intermetallic FeCo2Ni4 (R3m) / EAM (force field) / volume 11.1 Å3/atom
NdO2 (neodymium dioxide) (C2/m) / PBEsol / volume 13.9 Å3/atom
CdZnGe2N4 (Pc) / HSE06 / volume 12.2 Å3/atom
Nb5Tl (Cmmm) / PBEsol / volume 18.1 Å3/atom
intermetallic Hf2IrAl3 (P63/mmc) / PBEsol / volume 16.4 Å3/atom
intermetallic ScRhCuAl (F-43m) / r2SCAN / volume 14.9 Å3/atom
Ni2Si (dinickel silicide) (Pmmn) / r2SCAN+rVV10 / volume 10.7 Å3/atom [measured: Ni2Si (P63/mmc): volume = 10.51 Å³/atom (diffraction)]
intermetallic CoPt2 (I41/amd) / MEAM (force field) / volume 14.1 Å3/atom